Experimentally, TiAl3 (tI8, I4/mmm) has a shear modulus of 93 GPa (polycrystal, average of single-crystal constants) and a bulk modulus of 105.6 GPa (polycrystal, average of single-crystal constants). Experimentally, TiAl3 (I4/mmm) has a Young's modulus of 220 GPa (nanoindentation), a Poisson's ratio of 0.16 (single crystal) and a density of 3.4 g/cm³. At the r2SCAN level, L12 TiAl3 (Pm-3m, No. 221) shows a G of 78.7 GPa, a modulus of elasticity in tension of 193 GPa, a transverse contraction ratio of 0.22, a D_calc of 3.45 g/cm3, a bulk modulus of elasticity of 116 GPa and a universal anisotropy of 0.06.
According to HSE06, KBa2NpS5 (Immm) has a theoretical bandgap of 1.42 eV.